Calculated properties

| Compound | Symmetry | System | Functional | Remark | Average volume per atom [Å^3/atom] | experimental value |
|---|---|---|---|---|---|---|
| ZrSi2N4 | Pm | +1% uniaxial strain along [100] | GFN1-xTB (tight binding) | doubtful: it relaxed to a cell whose proportions differ from the given one's by over 8% | 12.3 | - |
| BiScO3 | Pmm2 | - | PBE | - | 15.3 | BiScO3 (C2): volume 13.73 Å³/atom (diffraction) |
| GaP | R-3m | - | PBE | - | 21.5 | GaP (F-43m): volume 20.24 Å³/atom (diffraction) |
| MoTaNbC3 | P3m1 | - | PBEsol | - | 10.7 | - |
| 2H-Ge | - | - | r2SCAN | - | 22.8 | Ge (Fd-3m): volume 22.64 Å³/atom (298 K, diffraction) |
| Ga6PAs5 | P3m1 | +2.4% biaxial strain in the (10-10) plane | GFN1-xTB (tight binding) | - | 24.5 | - |
| CuGaCl4 | P2/m | - | PET-OMAD-S+D3(BJ) (machine-learned potential) | - | 19.5 | CuGaCl4 (P-42c): volume 24.90 Å³/atom (288 K, diffraction) |
| SrSnO3 | Cmcm | at 7.5 GPa | MACE-MPA-0 (machine-learned potential) | - | 13.1 | SrSnO3 (Pnma) at ambient pressure: volume 13.13 Å³/atom (diffraction) |
| AlIn3N4 | P-43m | - | PBEsol | - | 14.3 | - |
| TaPtS4 | P2/m | at 1 GPa | PBE+D3(BJ) | - | 18.6 | - |
| tetragonal CsO2 | - | - | PBEsol | - | 22.3 | volume 24.55 Å³/atom (diffraction) |
| Cr6AlSi | Pm-3 | - | SevenNet-l3i5 (machine-learned potential) | - | 11.8 | - |